Computed values

Crystal & Space group & System & Theory & Remark & Formation energy [eV per atom] & observed \\
\hline
VWB$_{4}$ & Pmmm & 1/1 superlattice & DFT (PBEsol) & - & -0.5 & - \\
WBC & P2/c & 2/2 superlattice & HSE06 hybrid DFT & - & 0.2 & - \\
Pt$_{2}$Co$_{3}$Cu$_{3}$ & R-3m & 1/1 superlattice & vdW-DF-cx & doubtful: it includes the strain energy of another functional's geometry & 0.0 & - \\
niobium diboride (NbB$_{2}$) & R-3m & - & HSE06 hybrid DFT & doubtful: it includes the strain energy of another functional's geometry & -0.7 & NbB2 (P6/mmm): formation enthalpy = -181 kJ/mol (298 K, direct synthesis calorimetry) \\
V$_{2}$InC & P6$_{3}$/mmc & - & PET-MAD-S 1.6 (machine-learned potential) & - & -0.5 & - \\
B2 VRu & - & - & SCAN+rVV10 & doubtful: it includes the strain energy of another functional's geometry & -0.3 & - \\
Sc3BiSe2 & Immm & - & DFT (PBEsol) & - & -1.3 & - \\
RbK2Cu3P2 & R-3m, #166 & - & WC & doubtful: it includes the strain energy of another functional's geometry & -0.3 & - \\
Fr2ZnCdAs2 & P-6m2 & 1 + 1 superlattice & r2SCAN+SOC & - & -0.5 & - \\
boron monoselenide (BSe) & - & two-dimensional (2D) nanosheet & r2SCAN+rVV10 & doubtful: it includes the strain energy of another functional's geometry & -0.2 & - \\
Ba$_{2}$La$_{4}$FeCo & R3m & 1/1 superlattice & HSE06 hybrid DFT & - & 0.3 & - \\
Hf$_{4}$Ir$_{3}$Rh$_{3}$ & Cmmm & 1/1 superlattice & DFT-LDA & doubtful: it includes the strain energy of another functional's geometry & -0.8 & - \\
V2Ru2CoNiPt2 & Pmmm & 2 + 2 superlattice & DFT (PBEsol) & - & -0.3 & - \\
LaScZr$_{2}$P$_{4}$ & P2$_{1}$/m & 2/2 superlattice & DFT (PBEsol) & - & -1.5 & - \\
AuCu3 & I4/mmm & - & PBEsol+D3(BJ) & doubtful: it includes the strain energy of another functional's geometry & 0.0 & AuCu3 (phase not stated): formation enthalpy = -6.84 kcal/mol (298.15 K) \\
Rb2SrCaP2 & P-4m2 & - & SCAN & - & -0.9 & - \\